At the DFT-LDA level, GeSb₂STe₃ in R3m shows a lowest optical phonon at the zone centre (negative if imaginary) of 41.14 cm⁻¹.
According to PET-OMAD-S (machine-learned potential), the (100) surface of Ag2PdSn in Pmmn (4.7 Å film) has a surface energy of 0.89 J/m2.
According to DFT (PBEsol), the (100) surface of TiCuAl2 in Pmn21 (8.2 Å film) has a surface energy of 1.76 J/m2.
According to HSE06@PBE, a 2D sheet of Mo₃S₄Se₂ in Cm (2 layers) has a theoretical smallest direct gap of 1.872 eV.
According to PW91, a zirconium dopant on an yttrium site (Zr_Y) in PtYSb in F4̄3m (1 in 8) (remark: doubtful: it includes the strain energy of another functional's geometry) has a substitution energy of 1.23 eV.
According to TPSS, w-BN in P63mc has a theoretical band gap of 5.20 eV. Experiment gives BN (hexagonal, P63/mmc) a band gap of 6.0 eV (direct).
At the WC level, CsKAg2O2 in Immm shows an electron effective mass of 0.48 m_e.
According to DFT (PBEsol), a neutral W-on-Mo antisite in WMoGeSi3 in Amm2 (36-atom cell, from the pure elements) has a formation energy of 0.51 eV.
According to DFT (PBE), Ta₂O₅(010) surface in Cmmm (13.0 Å film) (remark: doubtful: it includes the strain energy of another functional's geometry) has a surface energy of 0.60 J/m2.
At the GFN1-xTB (tight binding) level, Sn₂SiGe₃ in Cm shows a shear modulus (Hill average) of 25.35 GPa, a Young's modulus (Hill average) of 67.55 GPa, a highest zone-centre vibration of the computed cell of 357.0 cm⁻¹, an energy of mixing from SnSi2 and SnGe2 in the Cm structure of -60.93 meV/atom, a Poisson's ratio (Hill average) of 0.332 and a Vickers hardness (empirical estimate) of 3.828 GPa.
At the DFT (PBEsol) level, a neutral aluminum vacancy (V_Al) in AlSc₃N₄ in R3̄m (32-atom cell, from the pure elements) shows a formation energy of 8.16 eV.
At the DFT (r2SCAN) level, MoWP₂I₂ in Pmc2₁ (remark: doubtful: it includes the strain energy of another functional's geometry) shows a formation energy of 0.02 eV/atom.
According to DFT-LDA, the (010) surface of TiO2-II in Pbcn (5.4 Å film) has an ionization potential of 7.72 eV. Experimentally, TiO2 (anatase, I41/amd) has an ionisation energy of 7.3 eV (valence band maximum relative to vacuum).
At the HSE06@PBE level, Au₂RbCsSe₂ in Amm2 shows a theoretical band gap of 2.53 eV.
At the SevenNet-0+D3(BJ) (machine-learned potential) level, a sheet of Bi2Te3 in R-3m (2 layers) shows a cleavage energy of 0.42 J/m2.
At the DFT (PBEsol) level, a germanium dopant on a boron site (Ge_B) in AlBSb₂ in P4̄m2 (1 in 8) (remark: doubtful) shows a net spin moment of the cell of 0.296 μB and a largest spin moment on one atom of 0.028 μB.
According to DFT (r2SCAN), CuLiS(112̄0) surface in P6₃/mmc (3.9 Å film) has a mean distance to the nearest neighbour of 2.193 Å, a distance between the film's outermost nuclei of 3.738 Å and a shortest distance between two atoms of 2.151 Å.
According to DFT (PBEsol), neutral P on the Lu site in zircon-type LuPO4 (36-atom supercell, referenced to the pure elements) has a formation energy of 8.88 eV.
According to DFT (r2SCAN), SnCdGe₂O₇ in C2 (remark: doubtful: it includes the strain energy of another functional's geometry) has a formation energy of -1.75 eV/atom.
At the PET-OMat-S (machine-learned potential) level, WGeSi(100) surface in I4mm (6.5 Å film) shows a surface energy of 2.19 J/m2.
At the DFT (PBE) level, WHfO₄(100) surface in I4̄m2 (6.0 Å film) shows a theoretical band gap of 0.00 eV.
At the DFT (PBEsol) level, GaInAl₂O₆ in R3 shows an electron effective mass of 0.31 m_e.
According to HSE06@PBE, a 2D sheet of GaTe in R3m (2 layers) has a theoretical smallest direct gap of 1.891 eV. Experiment gives GaTe (P63/mmc) a smallest direct gap of 1.45 eV (film, optical transmission).
At the DFT (r2SCAN) level, a sheet of InGaSe2 in R3m (2 layers) (remark: doubtful) shows an ionization potential of 6.05 eV.
According to DFT (r2SCAN), WSiC₂(112̄0) surface in R3m (4.7 Å film) has a work function of 4.64 eV.
At the PET-OMAD-S+D3(BJ) (machine-learned potential) level, ZnMg₃Cd₄Te₈ in I4̄m2 shows a transverse speed of sound in a polycrystal of 1.532 km/s and an elastic Debye temperature of 162.2 K.
According to PBE+D3(BJ), BiSbTe₃ in R3m has a formation energy of -0.18 eV/atom.
At the DFT (PBE) level, a zinc dopant on a bismuth site (Zn_Bi) in Bi₂DyO₄Cl in P4/mmm (1 in 8) shows a lattice constant a of 3.880 Å, a lattice constant c of 9.040 Å, a mean distance from the doped site to its 4 nearest neighbours of 2.036 Å and a change in volume per atom of -1.809 %.
At the DFT (PBEsol) level, Pb₂Ge₂SeS₂Te₃ in Cm (remark: doubtful: it includes the strain energy of another functional's geometry) shows an energy of mixing from Pb2Ge2Se3Te3 and Pb2Ge2S3Te3 in the Cm structure of 1.921 meV/atom.
According to DFT (PBE), an antimony dopant on a niobium site (Sb_Nb) in NbO in Pm3̄m (8.33% Sb) has a density of states within about 0.4 eV of the Fermi level of 0.387 states/eV per atom.
At the DFT (PBE) level, a 2D sheet of MoTe₂ shows an ionization potential of 4.87 eV.
According to DFT-LDA, wurtzite MgS(101̄0) surface (3.5 Å film) has an electron affinity of 3.07 eV.